Computed values

Crystal	Space group	System	Method	Remark	Result	observed
MoP2	C2/m	-	DFT-r2SCAN	-	density of states within about 0.2 eV of the Fermi level 0.221 states/eV per atom; shear modulus (Hill average) 126.0 GPa; Young's modulus (Hill average) 308.4 GPa; Poisson's ratio (Hill average) 0.224; longitudinal speed of sound in a polycrystal 7.700 km/s; transverse speed of sound in a polycrystal 4.595 km/s	-
Ni2AgCu5	Pmm2	ε_[100] = -3%, uniaxial	DFT-r2SCAN	-	longest distance from Ag to its first shell of neighbours 2.771 Å; mean transverse strain 1.089 %	-
D023 Pd3In	-	-	DFT (LDA)	doubtful: the average over energy may be far from the value at the Fermi level itself, and can even change the other way	density of states within about 0.2 eV of the Fermi level 0.519 states/eV per atom	-
Ti2Al2C3	C2/m	strained +6.75% in shear between [001] and [010]	DFT-r2SCAN	-	density of states within about 0.2 eV of the Fermi level 0.323 states/eV per atom; energy relative to the unstrained cell 17.91 meV/atom; shear stress 7.471 GPa	-
In2TaPO8	Cmmm	6 GPa	DFT-HSE06	-	theoretical band gap 2.97 eV	-
Ba4PTe2Br	I4/mmm	-	DFT-PBEsol	-	shear modulus (Hill average) 16.77 GPa; Young's modulus (Hill average) 42.59 GPa; elastic constant C11 77.97 GPa; elastic constant C12 9.91 GPa; elastic constant C13 12.19 GPa	-
Co4NiCu5	Cm	(100) in-plane biaxial strain of +1.2%	PET-OMat-S (machine-learned potential)	-	volume 11.5 Å³/atom	-
C7H6As2	P21	-	r2SCAN+rVV10	doubtful: it includes the strain energy of another functional's geometry	formation energy 0.11 eV/atom	-
CoAg7	Fm-3m	on the lattice of CoPd7	DFT-HSE06	doubtful	shear modulus (Hill average) 63.69 GPa; Young's modulus (Hill average) 173.0 GPa; elastic constant C11 249.4 GPa; elastic constant C12 180.6 GPa; elastic constant C44 96.15 GPa; Poisson's ratio (Hill average) 0.358	-
CsGaCl3	Pm-3m	optimized from Pm-3m input geometry	DFT-r2SCAN	-	formation energy -1.57 eV/atom	-
C20H10I8O4	P-1	-	rVV10	-	bulk modulus 15 GPa	-
TaFe4Zn	F-43m	-	HISS	-	magnetic moment 1.60 μB/atom	-
Zr3TiAs4	P3m1	5 GPa	DFT-HSE06	-	density of states within about 0.2 eV of the Fermi level 0.248 states/eV per atom	-
orthorhombic-II HfO2	-	ε_[010] = +2%, uniaxial	DSH	-	theoretical band gap 5.77 eV	unstrained HfO2 (amorphous): band gap = 5.7 eV (electron energy loss spectroscopy)
ThCr2Si2-type BaPd2As2	-	-	HSE12s	-	theoretical band gap 0.00 eV	band gap = 0 eV (a metal, no gap)
InSc2CSn	P4/mmm	-	DFT-r2SCAN	-	volume 19.1 Å³/atom	-
TaMo2B2	P4/mbm	(001) in-plane biaxial strain of +2.4%	r2SCAN+SOC	-	volume 12.2 Å³/atom	-
Au2Cu	Fmmm	ordered I4mm structure	DFT-r2SCAN	doubtful: two programs disagree under PBEsol	reflectance at 589 nm 67.02 %; refractive index at 589 nm 1.129; refractive index at 193 nm 1.375	-
N	P63/mmc	-	r2SCAN+rVV10	-	electron effective mass 1.74 m_e	-
SrB2S4	R-3	+3% biaxial strain in the (0001) plane, other dimensions held	DFT-HSE06	-	theoretical band gap 4.09 eV	-
LiNbO3-type ZnTiO3	R3c	+2.4% uniaxial strain along [0001]	DFT-PBEsol	-	volume 10.3 Å³/atom	-
Hf2TaRu	P4/mmm	-	DFT-PBEsol	without LO-TO splitting	highest zone-center phonon 179 cm-1	-
Sn5Pb2Si3	Imm2	(001) in-plane biaxial strain of +1%	r2SCAN-L	-	density of states within about 0.2 eV of the Fermi level 0.162 states/eV per atom	-
TiNiCo2	P4/mmm	lattice fixed to that of TiRhCo2	DFT-PBEsol	-	magnetic moment 0.44 μB/atom	-
ZnTe	P6422	(10-10) in-plane biaxial strain of -2%	DFT-HSE06	-	lattice constant c 9.531 Å; density 6.295 g/cm³; mean distance to the nearest neighbour 2.667 Å; shortest distance from Zn to its first shell of neighbours 2.659 Å; longest distance from Zn to its first shell of neighbours 2.686 Å; strain normal to the (10-10) plane 1.533 %	unstrained ZnTe (zincblende, F-43m): density = 5.636 g/cm³
MnAl6	Cmcm	-2.4% uniaxial strain along [010]	DFT-PBEsol	-	density of states within about 0.4 eV of the Fermi level 0.322 states/eV per atom; energy relative to the unstrained cell 4.946 meV/atom; uniaxial stress, positive in tension -4.468 GPa	-
TaV2S3Se3	Cm	-	rev-vdW-DF2	-	density 5.880 g/cm³; mean distance to the nearest neighbour 2.434 Å; lattice constant a 12.48 Å; lattice constant b 3.301 Å; lattice constant c 9.748 Å; β of the conventional cell 120.0 °	-
TiNi3Al5	Imm2	-	DFT-PBEsol	-	theoretical band gap 0.00 eV	-
Cu4AlInS6	Cm	ε_[001] = +2%, uniaxial	DFT-HSE06	-	density of states within about 0.4 eV of the Fermi level 0.410 states/eV per atom; energy relative to the unstrained cell 1.653 meV/atom; uniaxial stress, positive in tension 1.447 GPa	-
Ca2Ag7AuP4	Pm	(001) in-plane biaxial strain of -1.2%	DFT-HSE06	-	density of states within about 0.4 eV of the Fermi level 0.107 states/eV per atom	-
Co4Al3Ga	P4/mmm	at 10 GPa	DFT-HSE06	-	volume 10.7 Å³/atom	-
Sn3Te	P4/mmm	-	DFT-HSE06	-	theoretical band gap 0.00 eV	-